{"formula": "KSrRhH6", "sg": "F-43m", "xc": "HSE", "theoretical direct gap Eg,dir [eV]": 4.495, "direction-averaged hole mass mh (harmonic mean) [m0]": 2.075}
{"formula": "RaGaAs (radium gallium arsenide)", "sg": "No. 156", "case": "(11-20) face, t_film = 13.1 Å", "xc": "HISS", "theoretical direct gap Eg,dir [eV]": 0.880}
{"formula": "Cd2HgTe3 (cadmium mercury telluride)", "sg": "No. 31", "case": "(010) face, t_film = 13.8 Å", "xc": "sX-LDA", "theoretical direct gap Eg,dir [eV]": 1.489}
{"formula": "SrCa2N2 (strontium calcium nitride)", "sg": "No. 164", "xc": "HSE", "theoretical direct gap Eg,dir [eV]": 2.933}
{"formula": "BaAgSeF", "sg": "P4/nmm", "case": "(100) surface, 4.3 Å film", "xc": "GGA-PBEsol", "theoretical direct gap Eg,dir [eV]": 1.190}
{"formula": "LuCuO3 (lutetium copper oxide)", "sg": "No. 62", "case": "(100) face, t_film = 9.1 Å", "xc": "HSE12s+SOC", "theoretical direct gap Eg,dir [eV]": 2.240}
{"formula": "KO3I", "sg": "No. 11", "case": "(010) face, t_film = 6.4 Å", "xc": "HSE06@PBE", "theoretical direct gap Eg,dir [eV]": 5.665, "measured": "bulk KO3I (P1): optical gap = 4.02 eV (single crystal, 298 K, optical absorption edge)"}
{"formula": "ZnCd3S3Se", "sg": "No. 8", "xc": "GGA-PBEsol", "theoretical direct gap Eg,dir [eV]": 0.880}
{"formula": "CaLa2ZrO6", "sg": "P21/c", "case": "(010) surface, 9.0 Å film", "xc": "r²SCAN+D3(BJ)-ATM", "theoretical direct gap Eg,dir [eV]": 3.853}
{"formula": "KNaGe2As2", "sg": "P3m1", "xc": "LAK", "theoretical direct gap Eg,dir [eV]": 1.065}
{"formula": "ScTaS4 (scandium tantalum sulfide)", "sg": "No. 10", "case": "2D sheet, 2-layer", "xc": "HSE06+D3", "theoretical direct gap Eg,dir [eV]": 0.782}
{"formula": "Cs2CeI6 (cesium cerium iodide)", "sg": "No. 225", "xc": "GGA-PBEsol", "theoretical direct gap Eg,dir [eV]": 0.812}
{"formula": "TiSn2Se6 (titanium tin selenide)", "sg": "No. 12", "case": "2D sheet, 1L", "xc": "r²SCAN+D3(BJ)", "theoretical direct gap Eg,dir [eV]": 0.806}
{"formula": "GeAsSe", "sg": "No. 12", "case": "2D sheet, 2-layer", "xc": "r²SCAN+D3(BJ)", "theoretical direct gap Eg,dir [eV]": 0.940}
{"formula": "ordered In0.8Al0.2As", "sg": "No. 82", "case": "(100) face, t_film = 19.0 Å", "xc": "GGA-PBEsol", "theoretical direct gap Eg,dir [eV]": 0.849}
{"formula": "Sb2Se3", "sg": "P21/m", "case": "(010) surface, 8.0 Å film", "xc": "HISS", "theoretical direct gap Eg,dir [eV]": 2.166, "measured": "bulk Sb2Se3 (orthorhombic, Pnma): smallest direct gap = 1.17 eV (298 K)"}
{"formula": "ThCr2Si2-type Ru2BaAs2", "sg": "No. 139", "case": "(101) face, t_film = 3.9 Å", "xc": "r²SCAN", "theoretical direct gap Eg,dir [eV]": 0.215}
{"formula": "lithium peroxide", "sg": "No. 62", "case": "(001) face, t_film = 12.3 Å", "xc": "r²SCAN+rVV10", "theoretical direct gap Eg,dir [eV]": 3.009, "measured": "bulk LiO (P63/mmc): optical gap = 3.0 eV (powder, 295 K, UV/Vis diffuse reflectance)"}
{"formula": "CdO", "sg": "Fm-3m", "xc": "HSE", "theoretical direct gap Eg,dir [eV]": 2.150, "measured": "smallest direct gap = 2.3 eV (rocksalt, optical band gap)"}
{"formula": "TlZnCl3", "sg": "C2/m", "case": "(001) surface, 9.7 Å film", "xc": "HSE12", "theoretical direct gap Eg,dir [eV]": 5.654}
{"formula": "Ge5S2Se2Te", "sg": "No. 8", "case": "(010) face, t_film = 3.9 Å", "xc": "HSE", "theoretical direct gap Eg,dir [eV]": 1.540}
{"formula": "PbSnSe2 (lead tin selenide)", "sg": "No. 65", "case": "(001) face, t_film = 15.1 Å", "xc": "LDA", "theoretical direct gap Eg,dir [eV]": 0.279}
{"formula": "Rb2CuVS4", "sg": "Fddd", "xc": "HSE", "theoretical direct gap Eg,dir [eV]": 2.614}
{"formula": "CuBaSbSe3", "sg": "No. 11", "xc": "GGA-PBEsol", "theoretical direct gap Eg,dir [eV]": 0.535}